At the PET-OMAD-S (machine-learned potential) level, InTaS2Se2 (P21/c) shows a G_VRH of 39.98 GPa, a modulus of elasticity (Hill average) of 102.1 GPa, a Voigt-Reuss-Hill Poisson ratio ν_VRH of 0.277, a v_L (polycrystal) of 4.371 km s⁻¹, a v_t (polycrystal) of 2.429 km s⁻¹ and a Debye temperature Θ_D from the average sound velocity of 291.2 K.
At the PET-OMat-S (machine-learned potential) level, rhombohedral Pb3CdSe2Te2 (R3m) shows a G_VRH of 13.75 GPa, a modulus of elasticity (Hill average) of 37.29 GPa, a C11 of 60.16 GPa, a C12 of 37.24 GPa, a C13 of 34.23 GPa and a C33 of 56.29 GPa.
At the SevenNet-l3i5 (machine-learned potential) level, triclinic SnGeSi2O8 (P1) shows a G_VRH of 13.17 GPa, a modulus of elasticity (Hill average) of 33.45 GPa, a highest phonon frequency at q = 0 for the cell used in the calculation of 1092 cm⁻¹, an E_mix (ref. GeSiO4 and SnSiO4, both Cc) of -2.075 meV per atom, a Voigt-Reuss-Hill Poisson ratio ν_VRH of 0.270 and a v_L (polycrystal) of 4.070 km s⁻¹.
According to PET-MAD-S 1.6 (machine-learned potential), trigonal Ga3AlIn2N6 (P31m) has a G_VRH of 90.27 GPa, a modulus of elasticity (Hill average) of 230.7 GPa, a C11 of 302.3 GPa, a C12 of 118.2 GPa, a C13 of 97.40 GPa and a C33 of 327.8 GPa.
According to SevenNet-l3i5 (machine-learned potential), rhombohedral Ti7NbC4 (R3m) has a G_VRH of 65.73 GPa, a modulus of elasticity (Hill average) of 167.6 GPa, a C11 of 213.0 GPa, a C12 of 83.21 GPa, a C13 of 72.15 GPa and a C33 of 238.6 GPa.
According to MACE-MPA-0 (machine-learned potential), monoclinic KFeCl4 (P21/c) has a G_VRH of 3.84 GPa, a modulus of elasticity (Hill average) of 10.19 GPa and a Voigt-Reuss-Hill Poisson ratio ν_VRH of 0.326.
According to PET-OMAD-S (machine-learned potential), cubic Cd3PbSe4 (Pm-3m) has a G_VRH of 27.69 GPa, a modulus of elasticity (Hill average) of 72.58 GPa, a highest phonon frequency at q = 0 for the cell used in the calculation of 150.7 cm⁻¹, a Voigt-Reuss-Hill Poisson ratio ν_VRH of 0.311, a v_L (polycrystal) of 3.668 km s⁻¹ and a v_t (polycrystal) of 1.922 km s⁻¹.
According to SevenNet-0 (machine-learned potential), orthorhombic SrPb2BaHF7 (Amm2) has a G_VRH of 21.12 GPa, a modulus of elasticity (Hill average) of 55.99 GPa, a highest phonon frequency at q = 0 for the cell used in the calculation of 848.4 cm⁻¹, an E_mix (ref. Sr3BaHF7 and Pb3BaHF7, both Amm2) of -13.81 meV per atom, a Voigt-Reuss-Hill Poisson ratio ν_VRH of 0.326 and a v_L (polycrystal) of 3.718 km s⁻¹.
According to MACE-MPA-0 (machine-learned potential), monoclinic ordered W0.25Mo0.75 (C2/m) has a G_VRH of 122.2 GPa, a modulus of elasticity (Hill average) of 325.8 GPa, a Voigt-Reuss-Hill Poisson ratio ν_VRH of 0.333, a v_L (polycrystal) of 6.266 km s⁻¹, a v_t (polycrystal) of 3.137 km s⁻¹ and a Debye temperature Θ_D from the average sound velocity of 417.8 K.
According to DFT-PBEsol, SnPbPCl (P2/m) (remark: doubtful) has a G_VRH of 22.50 GPa, a modulus of elasticity (Hill average) of 58.34 GPa, a Voigt-Reuss-Hill Poisson ratio ν_VRH of 0.296, a v_L (polycrystal) of 3.523 km s⁻¹, a v_t (polycrystal) of 1.896 km s⁻¹ and a Debye temperature Θ_D from the average sound velocity of 212.7 K.
At the PET-MAD-S 1.6+D3(BJ) (machine-learned potential) level, TiSn2S6 (C2/m) shows a G_VRH of 22.95 GPa, a modulus of elasticity (Hill average) of 57.19 GPa and a Voigt-Reuss-Hill Poisson ratio ν_VRH of 0.246.
At the PET-OMat-S (machine-learned potential) level, orthorhombic MgCdZn3Se5 (Imm2) shows a G_VRH of 21.84 GPa, a modulus of elasticity (Hill average) of 57.28 GPa, a Voigt-Reuss-Hill Poisson ratio ν_VRH of 0.311, a v_L (polycrystal) of 4.100 km s⁻¹, a v_t (polycrystal) of 2.145 km s⁻¹ and a Debye temperature Θ_D from the average sound velocity of 242.8 K.
As measured, TiC (Fm-3m) has a shear modulus of 186 GPa (face centered cubic), a Young's modulus of 451 GPa (fcc), a C11 of 500 GPa (NaCl structure), a C12 of 113 GPa, a C44 of 175 GPa and a Poisson's ratio of 0.191. According to PET-OMAD-S (machine-learned potential), rock-salt TiC (Fm-3m) has a G_VRH of 157.2 GPa, a modulus of elasticity (Hill average) of 396.6 GPa, a C11 of 543.1 GPa, a C12 of 143.8 GPa, a C44 of 133.9 GPa and a Voigt-Reuss-Hill Poisson ratio ν_VRH of 0.261.
According to DFT-PBE, cubic ordered In0.25Ga0.75N (P-43m) has a G_VRH of 85.05 GPa, a modulus of elasticity (Hill average) of 215.7 GPa, an E_mix (ref. InN and GaN, both F-43m) of 42.32 meV per atom, a Voigt-Reuss-Hill Poisson ratio ν_VRH of 0.268, a Vickers hardness H_V from an empirical formula of 12.84 GPa and a v_L (polycrystal) of 6.593 km s⁻¹.
At the EAM (force field) level, Co2PtPd (Pmmm) shows a G_VRH of 66.18 GPa, a modulus of elasticity (Hill average) of 180.6 GPa, a Voigt-Reuss-Hill Poisson ratio ν_VRH of 0.365, a v_L (polycrystal) of 4.809 km s⁻¹, a v_t (polycrystal) of 2.220 km s⁻¹ and a Debye temperature Θ_D from the average sound velocity of 316.9 K.
According to MACE-MPA-0 (machine-learned potential), orthorhombic ordered Hf0.75Zr0.25N (Pmmm) has a G_VRH of 127.7 GPa, a modulus of elasticity (Hill average) of 331.1 GPa and a Voigt-Reuss-Hill Poisson ratio ν_VRH of 0.297.